Calculated properties

In the lab, CoSi (P213) shows a bulk modulus of 207 GPa. When B2 CoSi is calculated with LDA (remark: doubtful: the cell is unstable against strain in DFT), the B$_0$ is 242 GPa.
When Al1 As2 Ga2 P1 [P3m1, trigonal] (at p = 3 GPa) is calculated with r²SCAN, the average electron effective mass is 0.34 m₀.